Calculated properties

cubic InP (F-43m) / DFT-PBEsol / volume per atom: 25.4 Å³ per atom [measured: volume 25.27 Å³/atom (diffraction)]
In2AlAs3 (P-3m1) / DFT-PBEsol / E_f: -0.11 eV atom⁻¹
rock-salt ScS (Fm-3m), +2.25% uniaxial strain along [110] / DFT-PBEsol (remark: doubtful) / λ_ep: 0.809 [measured: unstrained ScS (rocksalt, Fm-3m): electron–phonon coupling constant 0.61 (ceramic, by McMillan's formula, specific heat with McMillan formula)]
NbP (P-6m2) / DFT-PBEsol / volume per atom: 15.6 Å³ per atom
LaGa6 (Pm-3m) / DFT-r2SCAN / ρ_calc: 4.702 g/cm^3 / mean NN distance: 2.549 Å / unit cell dimension a: 5.817 Å / average of the 5 shortest interatomic distances from the Ga site: 2.463 Å
rock-salt CaO, uniaxial strain ε = +3% along [001] / rigid-ion Morse (force field) / volume per atom: 13.9 Å³ per atom [measured: unstrained CaO (Fm-3m): volume 13.97 Å³/atom (293 K, diffraction)]
zinc-blende AlAs (F-43m), +1.5% biaxial strain in the (110) plane / GFN1-xTB (tight binding) / frequency of the lowest Γ-point optical mode (negative values denote imaginary frequencies): 321.1 cm-1
GaBAs2 (P-4m2), (001) in-plane biaxial strain of -1.2% / DFT-PBEsol / volume per atom: 17.5 Å³ per atom
Mo3ZrN4 (P-6m2) / SevenNet-0 (machine-learned potential) / second-order elastic constant C44: 58.79 GPa / ν (Hill average): 0.415 / longitudinal wave velocity of the polycrystalline aggregate: 6.599 km s⁻¹ / v_t (polycrystal): 2.512 km s⁻¹ / Θ_D (elastic): 384.5 K
bcc V, uniaxial strain ε = +0.5% along [001] / DFT-r2SCAN / D(E) averaged from about 0.2 eV below to about 0.2 eV above E_F: 1.664 states/eV per atom / mean carrier speed at the Fermi energy: 4.131 10⁵ m/s / orientationally averaged unscreened plasma frequency: 8.195 eV / bare in-plane plasma frequency ω_p,ab: 8.213 eV / free-carrier plasma energy in the c direction: 8.159 eV / ρ_0λ averaged over transport directions: 3.527 10⁻¹⁶ Ω m² [measured: unstrained V (Im-3m): plasma energy 5.29 eV (from infrared Drude fit, optical), plasma energy 4.9 eV (295 K, Drude fit), plasma energy 5.16 eV (Drude fit by eye to infrared optical constants)]
ScYAlN3 (P3m1) / PET-OMAD-S (machine-learned potential) (remark: without LO-TO splitting) / ω_max(Γ): 675 cm-1
TaIrCo2 (P4/mmm) / DFT-PBE / frequency of the lowest Γ-point optical mode (negative values denote imaginary frequencies): 122.9 cm-1
TiCoCuAl (P4mm) / DFT-r2SCAN / ρλ perpendicular to the c-axis: 10.31 10⁻¹⁶ Ω m² / product of resistivity and electron mean free path along the c direction: 17.10 10⁻¹⁶ Ω m²
Ta3Ru2W (P4/mmm) / DFT-PBEsol / ρλ perpendicular to the c-axis: 10.78 10⁻¹⁶ Ω m² / product of resistivity and electron mean free path along the c direction: 22.60 10⁻¹⁶ Ω m² / ν (Hill average): 0.344 / longitudinal wave velocity of the polycrystalline aggregate: 4.928 km s⁻¹ / v_t (polycrystal): 2.404 km s⁻¹ / Θ_D (elastic): 320.1 K
MgZnSSe (P3m1), (0001) in-plane biaxial strain of -0.5% / DFT-PBEsol / K_0: 61 GPa
TiTaAl2 (I4/mmm) / DFT-PBEsol / ρ_0λ averaged over transport directions: 10.39 10⁻¹⁶ Ω m² / ρλ perpendicular to the c-axis: 10.50 10⁻¹⁶ Ω m² / product of resistivity and electron mean free path along the c direction: 10.19 10⁻¹⁶ Ω m² / ν (Hill average): 0.282
SiGe (P-3m1), (0001) in-plane biaxial strain of +1% / DFT-PBEsol / K_0: 75 GPa
yuanjiangite (AuSn), at p = 2 GPa / PBEsol+D3(BJ) / D(E) averaged from about 0.2 eV below to about 0.2 eV above E_F: 0.316 states/eV per atom / mean carrier speed at the Fermi energy: 11.60 10⁵ m/s
VTaCN (P-6m2) / DFT-PBEsol / computed energy band gap: 0.00 eV
zinc-blende BN, uniaxial strain ε = +3% along [110] / GFN1-xTB (tight binding) / computed energy band gap: 9.03 eV [measured: unstrained BN (zincblende, F-43m): band gap 6.4 eV (300 K, indirect)]
rock-salt KI / DFT-PBEsol / longitudinal wave velocity of the polycrystalline aggregate: 2.525 km s⁻¹ / v_t (polycrystal): 1.383 km s⁻¹ / Θ_D (elastic): 130.9 K [measured: longitudinal speed of sound 2.498 km/s (rock salt, single crystal, 300 K, Hill average of single-crystal constants, ultrasonic pulse), transverse speed of sound 1.371 km/s (NaCl structure, polycrystal, derived from elastic constants and density, VRH average), Debye temperature 132 K (limit as T approaches 0 K)]
zinc-blende GaP (F-43m), (001) in-plane biaxial strain of +0.5% / DFT-PBEsol / longitudinal wave velocity of the polycrystalline aggregate: 6.091 km s⁻¹ / v_t (polycrystal): 3.572 km s⁻¹ / Θ_D (elastic): 432.9 K [measured: unstrained GaP (F-43m): longitudinal speed of sound 6.3 km/s, transverse speed of sound 3.75 km/s, Debye temperature 446 K (300 K)]
W3Ta (P42/mmc) / DFT-r2SCAN / E_f: 0.07 eV atom⁻¹
InScN2 (R3m) / DFT-PBEsol / K_0: 142 GPa
NbZrN2 (P-6m2) / DFT-r2SCAN / D(E) averaged from about 0.2 eV below to about 0.2 eV above E_F: 0.375 states/eV per atom / orientationally averaged unscreened plasma frequency: 4.155 eV / bare in-plane plasma frequency ω_p,ab: 3.439 eV / free-carrier plasma energy in the c direction: 5.305 eV / ρ_0λ averaged over transport directions: 13.50 10⁻¹⁶ Ω m² / ρλ perpendicular to the c-axis: 19.26 10⁻¹⁶ Ω m²
tetragonal PbTiO3 (P4mm), -2.4% biaxial strain in the (001) plane / DFT (LDA) / computed energy band gap: 1.54 eV
TiWRuNi (F-43m) / PET-OMat-S (machine-learned potential) / E_f: -0.09 eV atom⁻¹
TiSiC2 (R3m) / DFT-PBEsol / D(E) averaged from about 0.2 eV below to about 0.2 eV above E_F: 0.366 states/eV per atom / mean carrier speed at the Fermi energy: 1.846 10⁵ m/s
hcp Li / WC / D(E) averaged from about 0.2 eV below to about 0.2 eV above E_F: 0.490 states/eV per atom / mean carrier speed at the Fermi energy: 7.698 10⁵ m/s / orientationally averaged unscreened plasma frequency: 6.548 eV / bare in-plane plasma frequency ω_p,ab: 6.551 eV / free-carrier plasma energy in the c direction: 6.543 eV / ρ_0λ averaged over transport directions: 9.546 10⁻¹⁶ Ω m² [measured: Li (Im-3m): plasma energy 6.4 eV (Drude fit to optical data), plasma energy 6.4 eV (by fitting optical data)]
fluorite-type CuAl2 / DFT-PBE / volume per atom: 16.1 Å³ per atom [measured: CuAl2 (I4/mcm): volume 14.96 Å³/atom (diffraction)]
rock-salt TiC (Fm-3m), +2.4% biaxial strain in the (001) plane / DFT-PBE / ρλ perpendicular to the c-axis: 23.88 10⁻¹⁶ Ω m² / product of resistivity and electron mean free path along the c direction: 25.01 10⁻¹⁶ Ω m² / total energy per atom referenced to zero strain: 19.26 meV per atom / mean biaxial stress (tension positive): 12.00 GPa
rock-salt AgCl (Fm-3m) / DFT (LDA) / computed energy band gap: 0.64 eV [measured: band gap 3.0 eV]